First-principles data

trigonal RuCoNiAl₆ (space group P3̄m1, No. 164), (0001)-plane biaxial strain: -1%
functional: PBEsol
(0001) out-of-plane strain: 1.080 %

monoclinic TaNb₂VO₁₀ (space group Pm, No. 6), ε_[010] = -2%, uniaxial
functional: r2SCAN
hole effective mass (harmonic mean over directions): 2.671 m0
energy relative to the unstrained structure: 4.058 meV per atom
axial stress under uniaxial loading (tensile positive): -4.631 GPa

rhombohedral ordered In₀.₂Ga₀.₈P₀.₄Sb₀.₆ (space group R3m, No. 160), under biaxial strain of +1.5% in the (0001) plane, other dimensions fixed
functional: PBEsol
DOS within ~0.2 eV of E_F: 0.036 states/eV per atom
energy relative to the unstrained structure: 4.799 meV per atom
average in-plane stress (tensile positive): 2.007 GPa

trigonal ordered MoSe₁.₅Te₀.₅ (space group P3m1, No. 156)
functional: PBE+D3(BJ)
volumetric mass density: 7.417 g/cm3
mean nearest-neighbour (NN) spacing: 2.562 angstrom
a-axis lattice constant: 3.331 angstrom
c-axis length: 25.92 angstrom
mean Mo-site bond distance (CN = 6): 2.577 angstrom

TiTaO4 (space group Cmmm), +1% biaxial strain in the (100) plane
functional: PBEsol
DOS within ~0.2 eV of E_F: 0.532 states/eV per atom
near-E_F spin polarization: 46.69 %
maximum local spin moment: 0.454 Bohr magnetons
energy relative to the unstrained structure: 3.164 meV per atom
average in-plane stress (tensile positive): 4.990 GPa

B2 ruthenium aluminide (space group Pm3̄m, No. 221), at p = 7.5 GPa
functional: r2SCAN
mean atomic volume: 13 Å^3/atom
lab value: RuAl (Pm-3m) at ambient pressure: volume = 13.39 Å³/atom (diffraction)

CuAl (space group Pm-3m)
functional: PBEsol
volumetric mass density: 5.804 g/cm3
mean nearest-neighbour (NN) spacing: 2.562 angstrom
a-axis lattice constant: 2.959 angstrom
mean Cu-site bond distance (CN = 8): 2.562 angstrom
lab value: CuAl (η, C2/m): density = 5.31 g/cm³

monoclinic indium monoselenide
functional: LDA
calculated band gap: 0.5 eV
lab value: InSe (hexagonal): band gap = 1.32 eV (30 K)

trigonal In₃P₂Sb (space group P3m1, No. 156)
functional: PBEsol
E_form: -0.1 eV per atom

tetragonal tungsten trisulfide (space group P4̄2₁m, No. 113)
functional: PBEsol
volumetric mass density: 4.659 g/cm3
mean nearest-neighbour (NN) spacing: 2.235 angstrom
a-axis lattice constant: 9.207 angstrom
c-axis length: 4.710 angstrom
average S-site bond length (first coordination sphere): 2.299 angstrom

PdMoTe4 (space group P-3m1), at 1.5 GPa
functional: r2SCAN
DOS within ~0.2 eV of E_F: 0.545 states/eV per atom

orthorhombic ordered Hf₀.₅Zr₀.₅VSiGe (space group Pmm2, No. 25), ε_[001] = -2.25%, uniaxial
functional: PBE
DOS within ~0.4 eV of E_F: 0.774 states/eV per atom